Benchmark for ScPtSn (P-62c)

Volume: experiment: 19.13 Å³/atom (diffraction) | calculated: r2SCAN meta-GGA 19.45 Å³/atom; r²SCAN+rVV10 19.24 Å³/atom; DFT (PBEsol) 19.04 Å³/atom; DFT (PBE) 19.82 Å³/atom